Computed values

With MS-B86bl, we obtain for N4Nb3O6Zr3 (Amm2) (remark: doubtful: it includes the strain energy of another functional's geometry) a ΔHf of -2.05 eV atom⁻¹.
With PBEsol, we obtain for Li2Se2SiTe2Zn (C2) a bulk elastic modulus of 36 GPa.
With r2SCAN, we obtain for Al4As3In2P3 (P3m1) a density ρ of 3.883 g/cc, an average nearest-neighbor distance of 2.423 Å, a length of lattice vector a of 4.039 Å, a cell parameter along the c axis of 19.83 Å and an average distance from the P site to its 4 nearest neighbors of 2.440 Å.
Experiment gives AgInTe2 (I-42d) at ambient pressure a volume of 33.02 Å³/atom (diffraction). With PBEsol, we obtain for AgInTe2 (I-42d) (pressure: 1 GPa) an atomic volume of 32.3 Å3/atom.
Calculations on Sc2NiAlO6 (R3) with r2SCAN+rVV10 yield a magnetic moment of 0.10 μ_B/atom.
With r2SCAN+SOC, we obtain for a free-standing 2D crystal of Te2Ti a density of states within about 0.2 eV of the Fermi energy of 0.425 states/eV per atom.
Calculations on ordered Cd0.75Hg0.25S (Amm2) (-1.5% equibiaxial strain in (010)) with DD-PBE0 yield a theoretical Eg of 1.64 eV.
With r2SCAN, we obtain for CdCu2SeSnTe3 (Cm) (uniaxial ε_[100] = -3%, ε⊥ = 0) (remark: doubtful: the gap is so narrow that the bands may be crossed or inverted) a theoretical smallest direct gap of 0.150 eV.
With rev-vdW-DF2, we obtain for CdI2-type SiS2 (P-3m1) (+4.5% shear strain between [0001] and [11-20]) (remark: doubtful) a harmonic mean of the directional hole effective masses of 0.618 m₀.
With EAM (force field), we obtain for Cu4Ti (I4/m) a C11 of 111.7 GPa, a C12 of 55.50 GPa, a C13 of 55.61 GPa, a C33 of 75.62 GPa and a C44 of 40.83 GPa.
With SCAN+rVV10, we obtain for MgSSeSr (R3m) a ΔHf of -1.93 eV atom⁻¹.
With PET-OMat-S (machine-learned potential), we obtain for BiGeScSe2Y3 (Pm) a bulk elastic modulus of 63 GPa.